PrFe2SiGe (space group Cmcm, no. 63)
functional: DFT (PBEsol)
magnetic moment: 0.32 μB/atom

FeRhCoSi (space group F-43m, no. 216), uniaxial strain ε = +1% along [001]
functional: r2SCAN meta-GGA
magnetic moment: 1.40 μB/atom

BiCrO3 (space group R3c, no. 161)
functional: PBEsol+SOC
magnetic moment: 0.00 μB/atom
measured: BiCrO3 (C2/c): saturation moment per atom 0.01 μB (in a saturating field, approximate weak net moment of antiferromagnet, below 120 K)

BaIrSiO6 (space group P312), -1% uniaxial strain along [11-20]
functional: r2SCAN meta-GGA
magnetic moment: 0.32 μB/atom

Mn2FePb (space group F-43m)
functional: PBEsol+SOC
remark: not the ground state
magnetic moment: 2.23 μB/atom

CoPt2Ni2 (space group I4mm)
functional: rev-vdW-DF2
magnetic moment: 0.73 μB/atom

Fr2MoAgCl6 (space group Fm-3m, no. 225)
functional: optPBE-vdW
magnetic moment: 0.30 μB/atom

MnRh2Al3 (space group P4/mmm, no. 123), (110) in-plane biaxial strain of +1%
functional: MS1
magnetic moment: 0.29 μB/atom

corundum-type V2O3 (space group R-3c, no. 167), uniaxial strain ε = +1.6% along [0001]
functional: SOGGA11
magnetic moment: 0.46 μB/atom

Ca2Co3Au (space group R-3m, no. 166)
functional: DFT-LDA
magnetic moment: 0.52 μB/atom

Mn3HgS2Te2 (space group P3m1)
functional: DFT (PBEsol)
remark: not the ground state
magnetic moment: 1.83 μB/atom

RhRu (space group Pm-3m, no. 221)
functional: r²SCAN+SOC
magnetic moment: 1.18 μB/atom

EuOH (space group R-3m, no. 166), (0001) in-plane biaxial strain of -4.5%
functional: PBEsol+U
magnetic moment: 2.00 μB/atom

L10 MnPd (space group P4/mmm), +2% uniaxial strain along [001]
functional: v2-sregTM
magnetic moment: 0.00 μB/atom

NiCu (space group I4_1/amd, no. 141), lattice fixed to that of AuCu
functional: PBEsol+SOC
magnetic moment: 0.20 μB/atom

Fe3PbGe2 (space group P-6m2, no. 187), lattice fixed to that of Fe3Sn2Pb
functional: r2SCAN meta-GGA
magnetic moment: 1.36 μB/atom

FeO (space group Cmc2_1, no. 36), lattice fixed to that of MnO
functional: DFT-LDA
magnetic moment: 0.00 μB/atom

Rh6CuNiAl4 (space group I4/mmm), -2.25% biaxial strain in the (100) plane
functional: r2SCAN meta-GGA
magnetic moment: 0.16 μB/atom

GdNiO3 (space group R-3c, no. 167)
functional: PBEsol+U
magnetic moment: 1.60 μB/atom
measured: GdNiO3 (Pnma): saturation moment per atom 1.5 μB (powder, in a saturating field, 2 K, magnetization to 14 T)

CuCoZnGa (space group F-43m, no. 216)
functional: DFT (PBEsol)
magnetic moment: 0.09 μB/atom

CuAg2Ni3O6 (space group C2/m)
functional: OFR2
magnetic moment: 0.24 μB/atom

TiIrPtFe (space group Pmmm, no. 47)
functional: DFT (PBEsol)
magnetic moment: 0.48 μB/atom

TaNiP (space group P-6m2), on the lattice of HfNiP
functional: DFT-LDA
magnetic moment: 0.00 μB/atom

Gd2Co2Si3Ge3 (space group C2)
functional: HSE06 hybrid DFT
magnetic moment: 1.39 μB/atom